Computed values

ZB InP was studied in PBEsol, where its Poisson's ratio from the Hill-averaged bulk and shear moduli equals 0.293, its empirical Vickers hardness estimate equals 4.874 GPa, its v<sub>L</sub> (polycrystal) equals 4.800 km s⁻¹, its v<sub>t</sub> (polycrystal) equals 2.599 km s⁻¹ and its Debye temperature from elastic constants equals 294.0 K. In the lab, it shows a Poisson's ratio of 0.36, a microindentation hardness of 435 kgf/mm², a longitudinal speed of sound of 4.99 km/s, a transverse speed of sound of 3.103 km/s (zincblende, 300 K, one of two shear modes) and a Debye temperature of 424 K (zincblende, 200 K, calorimetric).
VTi<sub>2</sub>C<sub>2</sub>N (P-3m1, trigonal) (in the unit cell of HfTi<sub>2</sub>C<sub>2</sub>N) was studied in PBEsol, where its ⟨d<sub>NN</sub>⟩ equals 2.177 Å and its ⟨d⟩ from the V site to its 6 NNs equals 2.168 Å.
Within PBEsol0, LiSiH<sub>3</sub>O<sub>3</sub> (Pna2<sub>1</sub>, orthorhombic) is found to have a calculated electronic band gap of 6.94 eV.
Within PBEsol, ordered HgSe<sub>0.2</sub>Te<sub>0.8</sub> (Cm, monoclinic) (+1% biaxial (001) strain at constant perpendicular cell length) is found to have a ⟨d<sub>NN</sub>⟩ of 2.776 Å, a minimum first-shell coordination distance d<sub>min</sub> of Hg of 2.684 Å and a maximum first-shell Hg–neighbour separation r<sub>max</sub> of 2.846 Å.
ordered Mg<sub>0.5</sub>Zn<sub>0.5</sub>O (R-3m, rhombohedral) (-1.5% [0001] uniaxial strain) was studied in PBE+U+D3(BJ)-ATM, where its ε<sub>s</sub> equals 15.9.
Within PBEsol, PtGaAl (R-3m) is found to have a DOS near E<sub>F</sub> (about ±0.2 eV) of 0.376 states/eV per atom.
Within PBEsol, vanadium manganese arsenide (VMnAs) (P4/nmm, tetragonal) (+1.5% equibiaxial strain in (100)) (remark: doubtful: the cells may differ in a second way, such as a distortion that only some of them made, so their differences needn't come from the stated change) is found to have a net magnetic moment μ of 0.70 Bohr magnetons per atom.
CrMnTe2 (Pmma) (started as Pmc21) was studied in PBEsol, where its mass density equals 7.155 g/cm3, its ⟨d<sub>NN</sub>⟩ equals 2.760 Å, its lattice constant a equals 5.822 Å, its lattice constant b equals 4.058 Å, its c-axis lattice parameter equals 7.114 Å and its minimum distance from Cr to any other atom equals 2.754 Å.
Within PBE, yttrium lutetium oxide (YLuO<sub>3</sub>) (R-3c, rhombohedral) is found to have an effective mass of electrons of 0.46 m0.
the Au-Ag-Sn compound Au<sub>4</sub>Ag<sub>5</sub>Sn<sub>3</sub> (P3m1, trigonal) (+2.4% equibiaxial strain in (0001)) was studied in PBEsol, where its lattice constant a equals 4.827 Å, its c-axis lattice parameter equals 11.34 Å, its mass density equals 12.22 g/cm3, its ⟨d<sub>NN</sub>⟩ equals 2.815 Å, its minimum first-shell coordination distance d<sub>min</sub> of Au equals 2.765 Å and its maximum first-shell Au–neighbour separation r<sub>max</sub> equals 3.457 Å.
Within PBE, titanium nickel germanide (TiNiGe) (Pnma, orthorhombic) is found to have an enthalpy of formation of -0.67 eV/atom.
Within PBEsol, GeSc<sub>2</sub>SeTe<sub>3</sub> (Imm2, orthorhombic) (+3% [001] uniaxial strain) is found to have a lattice constant a of 5.677 Å, a lattice constant b of 5.716 Å, a c-axis lattice parameter of 11.80 Å, a mass density of 5.415 g/cm3, a ⟨d<sub>NN</sub>⟩ of 2.785 Å and a minimum first-shell coordination distance d<sub>min</sub> of Se of 2.683 Å.
Cs<sub>2</sub>Pt<sub>3</sub>S<sub>2</sub>Se<sub>2</sub> (Fmm2, orthorhombic) (-3% [100] uniaxial strain) was studied in PBEsol (remark: without LO-TO splitting), where its highest optical phonon frequency at Γ equals 348 cm⁻¹.
lithium gallium sulfide (LiGaS<sub>2</sub>) (P-3m1, trigonal) (+3% equibiaxial strain in (0001)) was studied in PET-OMAD-S+D3(BJ) (machine-learned potential), where its atomic volume equals 16.2 Å³ per atom. When unstrained LiGaS2 (Pna21) is measured, the volume is 19.90 Å³/atom (diffraction).
Ga<sub>2</sub>NP (P3m1, trigonal) was studied in PET-OMAD-S (machine-learned potential), where its atomic volume equals 15.4 Å³ per atom.
Within PBEsol, potassium copper oxide (KCu<sub>3</sub>O<sub>2</sub>) (R-3m, rhombohedral) is found to have an enthalpy of formation of -0.61 eV/atom.
Within PBE, Mg3Cu3As4 (P-43m) (+3% biaxial strain in the (001) plane) is found to have a mass density of 4.462 g/cm3, a ⟨d<sub>NN</sub>⟩ of 2.545 Å, a minimum first-shell coordination distance d<sub>min</sub> of Mg of 2.707 Å, a maximum first-shell Mg–neighbour separation r<sub>max</sub> of 3.034 Å and a perpendicular strain ε<sub>⊥</sub> along the (001) normal of -3.409 %.
Within PET-MAD-S 1.6 (machine-learned potential), TaTi<sub>3</sub>Si<sub>3</sub>Ge (Pmm2, orthorhombic) is found to have an atomic volume of 15.1 Å³ per atom.
Cr3P (I-42m) (-1% biaxial strain in the (110) plane) was studied in PBE, where its DOS near E<sub>F</sub> (about ±0.4 eV) equals 1.026 states/eV per atom, its E<sub>strained</sub> − E<sub>unstrained</sub> equals 3.536 meV/atom and its mean in-plane stress σ<sub>∥</sub> (positive = tensile) equals -4.890 GPa.
zirconium tin selenide (ZrSn<sub>3</sub>Se<sub>8</sub>) (P-3m1, trigonal) (-1.5% equibiaxial strain in (0001)) was studied in PBE0@PBE, where its calculated electronic band gap equals 1.63 eV.
Within PBEsol, SbBr<sub>3</sub> (P6<sub>3</sub>, hexagonal) is found to have an atomic volume of 34.0 Å³ per atom. When SbBr3 (P212121) is measured, the volume is 34.39 Å³/atom (diffraction).
Within PBEsol, manganese platinum arsenide (Mn<sub>3</sub>PtAs) (P-4m2, tetragonal) is found to have an atomic volume of 17.6 Å³ per atom.
Within PBEsol, potassium silver telluride (K<sub>5</sub>AgTe<sub>3</sub>) (P-62m, hexagonal) (0.5 GPa) is found to have a lattice constant a of 9.254 Å, a c-axis lattice parameter of 4.869 Å, a mass density of 3.155 g/cm3, a ⟨d<sub>NN</sub>⟩ of 3.093 Å, a minimum first-shell coordination distance d<sub>min</sub> of K of 3.278 Å and a maximum first-shell K–neighbour separation r<sub>max</sub> of 3.563 Å.
WMo<sub>2</sub>VSeO<sub>7</sub> (Cm, monoclinic) was studied in PBE+D3(BJ), where its enthalpy of formation equals -1.74 eV/atom.
Within AM05, alpha-CdSO4 is found to have an effective mass of electrons of 0.43 m0.
Within HSE06, Hf<sub>2</sub>ZrSiO<sub>8</sub> (Cm, monoclinic) is found to have a calculated electronic band gap of 5.28 eV.
strontium lead niobium oxide (SrPbNb<sub>2</sub>O<sub>6</sub>) (P4/mmm, tetragonal) was studied in PBE, where its DOS near E<sub>F</sub> (about ±0.2 eV) equals 0.311 states/eV per atom.
Within PBEsol, ordered Ga<sub>0.5</sub>Al<sub>0.5</sub>As<sub>0.5</sub>Sb<sub>0.5</sub> (R3m, rhombohedral) is found to have an effective mass of electrons of 0.08 m0.
An isolated sheet of MoSSe (biaxially strained in plane by +3%) was studied in LDA (remark: doubtful), where its valence band maximum below the vacuum level equals 5.55 eV.
Al8C5 (R-3m) was studied in PBEsol, where its atomic volume equals 12.0 Å³ per atom.
NdOCl (Cmme, orthorhombic) was studied in PBEsol0, where its net magnetic moment μ equals 0.00 Bohr magnetons per atom.
Within PBEsol, ferroelectric LiNbO<sub>3</sub> (R3c, rhombohedral) (3 GPa) (remark: doubtful) is found to have an effective mass of electrons of 1.06 m0.